compound & space group & system & functional & volume per atom [Å³/atom] & lab value \\
\hline
BaSi2 & P6/mmm & +0.5% uniaxial strain along [1-100] & GGA-PBEsol & 24 & unstrained BaSi2 (P6/mmm): volume 26.87 Å³/atom (diffraction) \\
cubic Cs3Sb & Fm-3m & - & PBEsol+D3(BJ) & 42 & - \\